First-principles data

Q: What does DFT-r2SCAN give for ThTiN2 [#59]?
A: The volume per atom is 13.5 Å3/atom.

Q: What does DFT-r2SCAN give for Ca3Al2Sn2SiO12 [#142] (non-spin-polarized)?
A: The formation energy is -2.93 eV/atom.

Q: What does the study of a defect (r2SCAN+rVV10, against HSE06's band edges) give for the point defect H_i in palladium disulfide [#2]?
A: The defect formation energy for a midgap Fermi level, minimized over the allowed atomic chemical potentials is 1.40 eV.

Task: estimate the G0W0 with spin-orbit coupling result for SrBeSbH [P3m1].
Answer: calculated band gap 2.16 eV

Task: estimate the DFT-r2SCAN result for a (100)-oriented surface of HfTa2Ir2CuInSn2 [#44].
Answer: surface energy γ 2.13 J/m²

Task: estimate the DFT-r2SCAN result for Li2CdGeO4 [Pmn21].
Answer: formation energy -1.94 eV/atom

Q: What does DFT-r2SCAN give for ZnHfO3 [#148]?
A: The calculated band gap is 4.61 eV.

Q: What does DFT-r2SCAN give for ScTi5N3 [#12]?
A: The modulus of rigidity is 114 GPa and the Young modulus is 283 GPa.

Q: What does DFT-r2SCAN give for ZrP2 [C2/m]?
A: The volume per atom is 18.0 Å3/atom.
As measured, ZrP2 (Pnma) has a volume of 16.69 Å³/atom (diffraction).

Q: What does r2SCAN+rVV10 give for BiCdO2Cl [#11]?
A: The volume per atom is 18.5 Å3/atom.
Measurements on it find a volume of 18.65 Å³/atom (293 K, diffraction).

Q: What does r2SCAN+rVV10 give for Cd2SnGeN4 [#121]?
A: The modulus of rigidity is 58 GPa and the Young modulus is 155 GPa.

Q: What does DFT-r2SCAN give for Na3Ta8N12 [P-31m] (remark: the magnetic order is undecided)?
A: The largest site-resolved magnetic moment is 0.04 μ_B, the volume magnetization μ0M is 0.04 T and the unsigned degree of spin polarisation at EF is 13 %.

Task: estimate the DFT-r2SCAN result for MgHf8N8Cl8 [R-3].
Answer: density 6.35 g cm⁻³, energy relative to the most stable decomposition products 306 meV per atom, cohesive energy Ec 5.85 eV/atom and density of states at the Fermi level 0.40 per eV per atom

Task: estimate the r2SCAN+rVV10 result for a (20-21)-oriented surface of Zr2S [#194].
Answer: work function 4.07 eV

Q: What does DFT-r2SCAN give for the (10-10) surface of CuZn2InO4 [P-3m1]?
A: The surface energy γ is 1.03 J/m².

Q: What does DFT-HSE06 give for Na2ScGaSe4 [P2/m]?
A: The calculated smallest direct gap is 2.09 eV, the calculated band gap in the presence of spin-orbit coupling is 2.06 eV, the density is 4.16 g cm⁻³ and the energy relative to the most stable decomposition products is 41 meV per atom.